compound & space group & case & experiment & functional & remark & result \\
\hline
MgCdZn2O4 & P3m1 & P3m1 order with 20% unlike pairs & - & PBE & - & lattice parameter a 3.356 Å; lattice constant c 11.00 Å; D$_{calc}$ 5.129 g/cc; mean nearest-neighbour (NN) spacing 2.015 Å \\
GaBP2 & R3m & +0.5% uniaxial strain along [0001] & - & PBEsol & without LO-TO splitting & highest Γ-point phonon frequency 716 1/cm \\
ScGaN2 & P3m1 & on the lattice of ScInN2 & - & SevenNet-0 (machine-learned potential) & - & modulus of rigidity (Hill average) 49.23 GPa; Young's modulus (Voigt–Reuss–Hill average) 122.6 GPa; c$_{11}$ 148.1 GPa; c$_{12}$ 45.83 GPa; c$_{13}$ 50.64 GPa; c$_{33}$ 131.2 GPa \\
trigonal tellurium & - & - & volume 34.00 Å³/atom (diffraction) & LDA & - & atomic volume 31 Å³/atom \\
YRh$_2$Si$_2$ & I4/mmm & - & - & PBEsol & - & atomic volume 16 Å³/atom \\
aluminum nitride (AlN) & F$\bar{4}$3m & +2% biaxial strain in the (111) plane & AlN (F-43m): smallest direct gap 5.93 eV (film, spectroscopic ellipsometry) & GW (G₀W₀@PBE) & - & calculated E$_g$^dir 5.070 eV \\
1T-NbSe2 & P-3m1 & - & - & GFN1-xTB (tight binding) & - & electronic density of states near the Fermi level (within about 0.2 eV) 1.207 states/eV per atom; Fermi-surface average of v$_F$ 2.066 10⁵ m/s; modulus of rigidity (Hill average) 29.12 GPa; Young's modulus (Voigt–Reuss–Hill average) 76.94 GPa; c$_{11}$ 98.89 GPa; c$_{12}$ 33.35 GPa \\
BO$_2$N & - & ultrathin sheet, +1% uniaxial strain in its plane, at right angles to a shortest lattice vector & - & LDA & - & strain energy per atom 0.595 meV per atom; uniaxial stress (tension positive) 1.424 N/m \\
RuCoCu4Al6 & P2/m & - & - & SevenNet-0 (machine-learned potential) & without LO-TO splitting & highest Γ-point phonon frequency 432 1/cm \\
LaYSc2O6 & P-3m1 & - & - & HSE06 & - & calculated bandgap 4.9 eV \\
IrPtO$_4$ & P$\bar{3}$m1 & - & - & PBE+D3(BJ) & - & lattice parameter a 3.144 Å; lattice constant c 8.366 Å; D$_{calc}$ 10.46 g/cc; mean nearest-neighbour (NN) spacing 2.035 Å; minimum distance from O to its nearest neighbors 2.026 Å; distance from oxygen to the furthest atom in its first coordination sphere 2.045 Å \\
Ba7CaZr8O24 & Pm-3m & - & - & PBE & - & D$_{calc}$ 5.826 g/cc; mean nearest-neighbour (NN) spacing 2.283 Å; lattice parameter a 8.448 Å; mean distance d$_{avg}$ of the 12 nearest atoms from the Ba site 2.993 Å \\
PtVSi & P6$_3$/mmc & +1.5% biaxial strain in the (0001) plane & - & rSCAN & - & electronic density of states near the Fermi level (within about 0.2 eV) 0.586 states/eV per atom; spin polarization around the Fermi energy 41.30 %; maximum local spin moment 2.091 μB \\
Sr$_2$ScNbO$_6$ & P4/mmm & - & - & PBEsol & doubtful & hole conductivity effective mass (directional harmonic mean) 1.458 m_0 \\
ordered Ge$_{0.5}$Si$_{0.5}$S$_2$ & I$\bar{4}$ & +1.5% uniaxial strain along [001] & - & PBE & - & lattice parameter a 5.674 Å; lattice constant c 9.038 Å; D$_{calc}$ 2.613 g/cc; mean nearest-neighbour (NN) spacing 2.171 Å; minimum distance from Si to its nearest neighbors 2.152 Å; distance from silicon to the furthest atom in its first coordination sphere 2.152 Å \\
ordered CsNiCl$_{1.5}$I$_{1.5}$ & Cm & +1% uniaxial strain along [001], other dimensions held & - & PBE & - & mean nearest-neighbour (NN) spacing 2.780 Å; minimum distance from I to its nearest neighbors 2.757 Å; distance from iodine to the furthest atom in its first coordination sphere 2.777 Å \\
ScTaO4 & P-4m2 & - & - & PBE & - & atomic volume 11 Å³/atom \\
nickel(II) telluride (NiTe) & - & ultrathin sheet, +1.2% biaxial strain in its plane & - & r2SCAN & doubtful & strain energy per atom 0.981 meV per atom \\
Sb2Ni2Ga2O9 & Pbam & - & - & PBE+U & - & maximum local spin moment 1.640 μB \\
ordered SnS$_{1.5}$Se$_{0.5}$ & - & ultrathin sheet & - & HSEsol & - & calculated E$_g$^dir 1.866 eV \\
Mn2AsPS6 & - & sheet & - & HSE06 & doubtful & workfunction 5.9 eV \\
Sb$_8$Te$_9$ & R$\bar{3}$m & +2% uniaxial strain along [11-20] & - & PBE+D3(BJ) & - & strain energy per atom 1.918 meV per atom; stress along the uniaxial loading direction (positive for tension) 0.991 GPa \\
ordered PtSi$_{0.25}$Ge$_{0.75}$ & Pm & +1% biaxial strain in the (001) plane & - & PBEsol & - & atomic volume 16 Å³/atom \\
WSeTe & - & ultrathin sheet, +2.25% uniaxial strain along a shortest lattice vector & - & rev-vdW-DF2 & without LO-TO splitting & highest Γ-point phonon frequency 271 1/cm \\
TaWS$_3$Te & P3m1 & - & - & rev-vdW-DF2 & - & calculated bandgap 0.0 eV \\
ZrGeSi$_2$N$_4$O$_2$ & P1 & - & - & MACE-MPA-0 (machine-learned potential) & without LO-TO splitting & highest Γ-point phonon frequency 887 1/cm \\
mercury thiogallate (HgGa$_2$S$_4$) & Ama2 & +2.4% biaxial strain in the (001) plane, other dimensions held & unstrained HgGa2S4 (I-4): smallest direct gap 2.85 eV (single crystal, 300 K, approximate, onset of direct transitions, Schottky barrier photosensitivity spectrum) & HSE06@PBE & - & calculated E$_g$^dir 1.566 eV \\
ordered Ge$_{0.875}$Si$_{0.125}$ & Pmm2 & +3% biaxial strain in the (100) plane & - & HSE06 & - & calculated bandgap 0.2 eV \\
CsKH$_6$SnO$_6$ & R3 & +3% biaxial strain in the (0001) plane & - & GLLB-SC & doubtful & hole conductivity effective mass (directional harmonic mean) 3.522 m_0 \\
ordered W$_{0.25}$Mo$_{0.75}$Se$_{1.5}$Te$_{0.5}$ & P3m1 & - & - & HSE06@PBE & - & calculated bandgap 1.1 eV \\
CoPtIr$_2$Si$_4$ & Pm & - & - & PET-OMat-S (machine-learned potential) & without LO-TO splitting & highest Γ-point phonon frequency 449 1/cm \\
ordered Sn$_{0.2}$Si$_{0.8}$C & I$\bar{4}$m2 & - & - & PBEsol & doubtful & hole conductivity effective mass (directional harmonic mean) 0.531 m_0 \\